Simulation summary

trigonal CO2Zr6 (P-31m, no. 162)
functional: MACE-MPA-0 (machine-learned potential)
average volume per atom: 16.5 Å³/atom

Ti6NbMoGe4 (C2/m)
functional: DFT (r2SCAN)
average volume per atom: 15.8 Å³/atom

tetragonal GaSc2Si2 (P4/mbm, no. 127)
functional: r2SCAN+SOC
average volume per atom: 17.3 Å³/atom

cubic HK3Te (Pm-3m, no. 221)
functional: DFT (LDA)
average volume per atom: 27.6 Å³/atom

tetragonal CoFeLaP2 (I-4m2, no. 119)
functional: optB88-vdW+U
average volume per atom: 16.0 Å³/atom

NaCl-type OSr
functional: DFT (r2SCAN)
average volume per atom: 17.3 Å³/atom
lab value: volume = 14.99 Å³/atom (diffraction)

chalcopyrite AgAlS2
functional: DFT (PBEsol)
average volume per atom: 20.7 Å³/atom
lab value: volume = 20.80 Å³/atom (diffraction)

monoclinic AsPSeTeZr2 (Cm, no. 8)
functional: hybrid DFT (HSE06)
average volume per atom: 20.8 Å³/atom

tetragonal AgY4Zn (P4/mmm, no. 123)
functional: DFT (LDA)
average volume per atom: 24.5 Å³/atom

orthorhombic GaN7Sc6 (Immm, no. 71)
functional: DFT (PBEsol)
average volume per atom: 10.9 Å³/atom

orthorhombic AgSSeY (Cmm2, no. 35)
functional: r2SCAN+D3(BJ)-ATM
average volume per atom: 22.9 Å³/atom

tetragonal BCaPPt2 (I4mm, no. 107)
functional: hybrid DFT (HSE06)
average volume per atom: 14.7 Å³/atom

orthorhombic CuLaTe2 (Pmma, no. 51)
functional: MS0
average volume per atom: 33.1 Å³/atom

InAl2GaAsBi3 (Pm), at 2 GPa
functional: hybrid DFT (HSE06)
average volume per atom: 29.8 Å³/atom

monoclinic BrClH2O2Rb4 (Pm, no. 6)
functional: SevenNet-0 (machine-learned potential)
average volume per atom: 26.8 Å³/atom

Ag2HgGeTeS3 (Cm)
functional: DFT (PBEsol)
average volume per atom: 24.2 Å³/atom

SnPbGe3Si3 (Pm)
functional: SCAN
average volume per atom: 25.1 Å³/atom

COS (R3m), at 1.5 GPa
functional: rVV10
average volume per atom: 17.9 Å³/atom

OsB2 (P63/mmc)
functional: r2SCAN+SOC
average volume per atom: 9.0 Å³/atom
lab value: OsB2 (Pmmn): volume = 9.14 Å³/atom (diffraction)

orthorhombic ordered Si0.5Sn0.5 (Amm2, no. 38)
functional: TM
average volume per atom: 26.5 Å³/atom

trigonal BeSe6Zn5 (P3m1, no. 156)
functional: hybrid DFT (HSE06)
average volume per atom: 22.1 Å³/atom

monoclinic Mg6SSe2Te3 (Pm, no. 6), -2.4% isotropic strain within the (100) plane
functional: DFT (LDA)
average volume per atom: 27.9 Å³/atom

tetragonal AcCuOTe (P4/nmm, no. 129)
functional: hybrid DFT (HSE06)
average volume per atom: 21.9 Å³/atom

A15 Nb3Pt (Pm-3n, no. 223)
functional: TM
average volume per atom: 17.1 Å³/atom
lab value: volume = 17.13 Å³/atom (diffraction)

cubic In2Mg6N (Fm-3m, no. 225)
functional: PET-OMat-S (machine-learned potential)
average volume per atom: 19.7 Å³/atom

triclinic B2Ba2CaS2Se4 (P-1, no. 2)
functional: DFT (r2SCAN)
average volume per atom: 26.5 Å³/atom

tetragonal HfInSc (P4/nmm, no. 129)
functional: r2SCAN+SOC
average volume per atom: 23.6 Å³/atom

rhombohedral GeO3Sn (R-3c, no. 167)
functional: MACE-MPA-0 (machine-learned potential)
average volume per atom: 12.9 Å³/atom

tetragonal ordered Ti0.5Zr0.5MoSi (I4mm, no. 107)
functional: MACE-MPA-0 (machine-learned potential)
average volume per atom: 16.3 Å³/atom

rhombohedral In2O4Zn (R3m, no. 160)
functional: r2SCAN+D4
average volume per atom: 13.0 Å³/atom

rhombohedral Al6As4GaN3 (R3m, no. 160)
functional: DFT (r2SCAN)
average volume per atom: 17.1 Å³/atom

SrMoAsO6 (P312)
functional: vdW-DF2
average volume per atom: 14.7 Å³/atom